Crystal	Space group	Case	lab value	Functional	Remark	Result
Li4Mg3Cd	R-3m	Cu dopant on a Mg site (8-fold site), 1 in 12	-	DFT-LDA	-	ΔE_sub 0.51 eV
Cs6O2ICl	P-6m2	-	-	MACE-MPA-0 (machine-learned potential)	-	volume 41.1 A^3/atom
PdCo3Ni3AgIn4	Pm	-	-	DFT (PBE)	-	near-Fermi-level density of states (DOS, window half-width ≈ 0.4 eV) 0.961 states/eV per atom; spin polarization near EF -39.70 %; maximum local spin moment 1.526 Bohr magnetons
GeSiO4	P2_1/c	-	-	DFT (PBEsol)	-	volume 8.6 A^3/atom
Cd2Zn2S3Te	P3m1	(11-20) facet, 6.1 Å film	-	DFT (PBEsol)	-	average nearest-neighbor distance ⟨dNN⟩ 2.376 angstrom; height difference between the highest and lowest nuclei in the film 5.044 angstrom; minimum interatomic distance 2.243 angstrom
Ag (metallic silver)	R-3m	(11-20) facet, 5.7 Å film	Ag (Fm-3m): mean surface energy 1.14 J/m² (crystal-vapor)	SCC-DFTB (tight binding)	-	surface energy γ 1.18 J m-2
TiTaAl4	Amm2	-	-	SevenNet-l3i5 (machine-learned potential)	-	volume 16.1 A^3/atom
GdScSi2	Amm2	-	-	r2SCAN meta-GGA	-	near-Fermi-level density of states (DOS, window half-width ≈ 0.2 eV) 0.507 states/eV per atom; Fermi-surface average of vF 3.926 10⁵ m/s; spin polarization near EF 0.19 %; maximum local spin moment 7.114 Bohr magnetons
gamma-trigermanium tetranitride	-	Sb dopant on a Ge site (4-fold site), 1 in 12	-	DFT-LDA	-	computed largest energy gap near the Fermi level 1.074 eV; computed highest occupied to lowest unoccupied eigenvalue gap 0.000 eV
α-HAlO2	-	(010) facet, 7.1 Å film	-	HSE06@PBE	-	computed E_gap 5.69 eV
Ti2CN	P4/mmm	-	-	DFT (PBE)	-	near-Fermi-level density of states (DOS, window half-width ≈ 0.2 eV) 0.309 states/eV per atom; Fermi-surface average of vF 6.075 10⁵ m/s
LaVGe3	P63/mmc	Ba substituting for La, 1 in 6	-	PET-MAD-S 1.6 (machine-learned potential)	-	ΔE_sub 1.23 eV
TiFe	Pm-3m	(110) surface, 12.4 Å film	-	r2SCAN meta-GGA	-	E_vac − EF 4.52 eV
CoCuSi4	R-3m	Ge dopant on a Si site (10-fold site), under +4.5% of biaxial strain in the (0001) plane ({111} on the underlying cubic axes), 1 in 16	-	DFT (PBE)	-	near-Fermi-level density of states (DOS, window half-width ≈ 0.4 eV) 0.340 states/eV per atom
CuAu-I ordered InGaAs2	-	Se dopant on an As site, 1 in 16	-	PBEsol+D3(BJ)	doubtful: it includes the strain energy of another functional's geometry	ΔE_sub 0.10 eV
wurtzite aluminum monophosphide	P6_3mc	(10-10) facet, 10.0 Å film	bulk AlP (F-43m): smallest direct gap 3.6 eV (298 K)	HSE06@PBE	-	computed minimum direct energy gap 2.725 eV
Zn2SSe	P-4m2	neutral S-on-Se antisite, 32-atom cell	-	HSE06@PBE	-	computed largest energy gap near the Fermi level 2.522 eV; computed highest occupied to lowest unoccupied eigenvalue gap 2.522 eV
Nb2AsP	Imm2	-	-	r2SCAN meta-GGA	doubtful: it includes the strain energy of another functional's geometry	formation energy -0.95 eV/atom
HfTiSi2	Pmc21	Ta substituting for Ti, 12.5% Ta	-	r2SCAN meta-GGA	doubtful: the average over energy may be far from the value at the Fermi level itself, and can even change the other way	near-Fermi-level density of states (DOS, window half-width ≈ 0.4 eV) 0.325 states/eV per atom
MnP2SnSeS5	-	atomically thin sheet	-	MACE-MPA-0 (machine-learned potential)	doubtful: the cell and its end members may not have kept one structure	mixing energy relative to isostructural MnP2SnS6 and MnP2SnSe6 sheets -0.048 meV per atom
InGaS2	R3m	-	-	PBE+D3(BJ)	-	harmonic average of the effective mass of holes over crystal directions 0.302 m_0
BiSbSe3	R3m	sheet, 1 layer	-	LDA (VWN)	doubtful: it includes the strain energy of another functional's geometry	cleavage energy Ecl 0.29 J m-2
CoCuAl2	P4/mmm	-	-	DFT (PBEsol)	-	formation energy -0.43 eV/atom
NbWS2Se2	P3m1	Sb substituting for Se (next to 3 Nb), 1 in 8	-	r²SCAN+D3(BJ)	-	ΔE_sub 1.74 eV
CdIn2Se4 (cadmium indium selenide)	Aem2	-	-	PW91	-	formation energy -0.59 eV/atom
α-tin(II) oxide	-	atomically thin sheet, 1 layer	SnO (P4/nmm): optical gap 4.2 eV (nanostructure, 1 layer, electron energy-loss onset)	PBE+D3(BJ)	-	computed E_gap 3.04 eV
L1₂-ordered AgPt3	-	-	-	PET-OMAD-S (machine-learned potential)	-	θD^el 250.8 K
zinc-blende gallium monophosphide	F-43m	(110) facet, 5.8 Å film	electron affinity 3.45 eV (single crystal, (110) face, cleaved surface, approximate preliminary value, photoemission)	rSCAN	-	electron affinity 5.02 eV
NaMnP	P4/nmm	-	-	DFT-LDA	doubtful: it includes the strain energy of another functional's geometry	formation energy -0.45 eV/atom
LaRu2Si2	I4/mmm	(101) facet, 7.8 Å film	-	DFT (PBE)	-	E_vac − EF 4.53 eV
PtF4	Fdd2	-	volume 12.71 Å³/atom (293 K, diffraction)	DFT (PBEsol)	-	volume 12.8 A^3/atom
SrH2 (strontium dihydride)	-	film with its surfaces parallel to the (001) planes, about 14 Å thick, with Cl for the outermost H	-	PBE+D3(BJ)	-	valence band maximum below the vacuum level 5.72 eV